monoclinic Ag2ZnSiSSe3 (space group Cm, monoclinic) by HSE06 hybrid DFT -> calculated direct band gap 1.635 eV
BeCu2SiTe4 (space group I-42m) by r2SCAN meta-GGA -> conduction-band effective mass 0.26 m₀
Pt2SSeTe2 (space group Cm) by optPBE-vdW -> average volume per atom 23 A^3/atom
NbRhIr2 (space group P4/mmm) by DFT-LDA -> elastic tensor component C13 240.3 GPa, elastic tensor component C33 538.9 GPa, elastic tensor component C44 253.3 GPa, polycrystalline Poisson's ratio ν (Hill average) 0.244, longitudinal acoustic velocity (polycrystalline average) 6.041 km s⁻¹, transverse wave speed cT in a polycrystalline solid 3.514 km s⁻¹
rhombohedral MgBi2Te4 (space group R-3m, rhombohedral), +2.4% shear strain between [0001] and [1-100] by r²SCAN+D3(BJ) -> calculated VBM–CBM gap 1.0 eV
monoclinic In2ZrF6 (space group C2/m, monoclinic) by DFT (PBEsol) -> compression modulus 15 GPa
tetragonal RhSn2 (space group I4/mcm, tetragonal) by WC -> average volume per atom 20 A^3/atom; vs expt.: volume = 19.37 Å³/atom (diffraction)
δ-AuSn by r2SCAN meta-GGA (remark: doubtful: the k-mesh, or the interpolation on it, may be too coarse; without LO-TO splitting) -> highest Γ-point phonon frequency 158 cm^-1
trigonal MnIr3Al2 (space group P-3m1, trigonal) by r2SCAN meta-GGA -> lattice parameter a 4.250 angstrom, c-axis length 5.219 angstrom, theoretical density 13.95 g cm⁻³, average nearest-neighbor distance 2.592 angstrom, average bond length from Mn to its 8 closest atoms 2.614 angstrom
tetragonal ordered MgGe0.5Si0.5As2 (space group I-4, tetragonal) by PET-OMat-S (machine-learned potential) -> ΔHf -0.3 eV/atom
Al2C (space group P-3m1) by HSE06+D3(BJ) -> density of electronic states g(E) within roughly 0.2 eV on either side of the Fermi level 0.115 states/eV per atom
tetragonal La2Y2Pt2O (space group I4/mmm, tetragonal) by DFT (PBEsol) -> average volume per atom 23 A^3/atom
monoclinic Na4H2O2BrCl (space group Pm, monoclinic), -3% uniaxial strain along [010] by r2SCAN meta-GGA -> lowest optical-branch frequency at the BZ center (negative for an imaginary mode) 66.64 cm^-1
chalcopyrite CuTlTe2, -1% biaxial strain in the (001) plane by rev-vdW-DF2 -> density of electronic states g(E) within roughly 0.2 eV on either side of the Fermi level 0.126 states/eV per atom
MgAl5 (space group P-62m) by DFT (PBEsol) -> room-temperature resistivity 4 micro-ohm cm
ZnHgTe2 (space group P-4m2) by DFT (PBEsol) (remark: without LO-TO splitting) -> highest Γ-point phonon frequency 172 cm^-1